DFT results

Calculations on rhombohedral ordered GeSe$_{0.4}$Te$_{0.6}$ in #166 with DFT (r2SCAN) yield a V/N of 25 Å³ per atom.
With DFT-PBE, we obtain for orthorhombic HoFeB$_{4}$ in #55 a V/N of 9 Å³ per atom.
With DFT-PBEsol, we obtain for hexagonal dipotassium telluride (K$_{2}$Te) in #194 a V/N of 36 Å³ per atom. Experimentally, K2Te (Fm-3m) has a volume of 45.15 Å³/atom (diffraction).
With DFT (LDA), we obtain for cubic MnCo in #221 (-3% biaxial strain in the (111) plane) a V/N of 10 Å³ per atom.
Calculations on cubic magnesium telluride (MgTe) in #225 with DFT-PBEsol yield a V/N of 26 Å³ per atom. In the lab, MgTe (P63mc) shows a volume of 33.00 Å³/atom (diffraction).
With PBE+D3(BJ), we obtain for monoclinic Cd$_{2}$AsPTe$_{6}$ in #8 a V/N of 31 Å³ per atom.
Calculations on trigonal ordered Al$_{0.5}$In$_{0.5}$CuO$_{2}$ in #164 (-2.4% biaxial strain in the (0001) plane) with DFT-PBEsol yield a V/N of 11 Å³ per atom.
With rev-vdW-DF2, we obtain for cubic AuSn$_{2}$ in #225 a V/N of 27 Å³ per atom. When AuSn2 (Pbca) is measured, the volume is 23.72 Å³/atom (diffraction).
Calculations on RuIr2Co2 in I4/mmm with DFT-PBE yield a V/N of 13 Å³ per atom.
With PET-OMAD-S (machine-learned potential), we obtain for tetragonal ordered GaSn$_{0.75}$Ge$_{0.25}$ in #121 a V/N of 22 Å³ per atom.
With PET-OMat-S (machine-learned potential), we obtain for tetragonal ordered Ni$_{3}$Ga$_{0.5}$Al$_{0.5}$ in #123 a V/N of 11 Å³ per atom.
Calculations on orthorhombic CuInSnO$_{4}$ in #26 (at 5 GPa) with DFT (r2SCAN) yield a V/N of 12 Å³ per atom.
Calculations on monoclinic ZrGeSi$_{2}$O$_{8}$ in #6 with MACE-MPA-0 (machine-learned potential) yield a V/N of 10 Å³ per atom.
Calculations on orthorhombic Zn$_{3}$SeTe$_{2}$ in #36 with PBE+D3 yield a V/N of 27 Å³ per atom.
Calculations on orthorhombic Fe$_{4}$Co$_{3}$Ni in #25 (+2% biaxial strain in the (010) plane) with DFT-PBEsol yield a V/N of 11 Å³ per atom.
With DFT-PBEsol, we obtain for tetragonal lead(II) titanate (-0.8% biaxial strain in the (001) plane) a V/N of 13 Å³ per atom. Experiment gives unstrained PbTiO3 (P4mm) a volume of 12.62 Å³/atom (298 K, diffraction).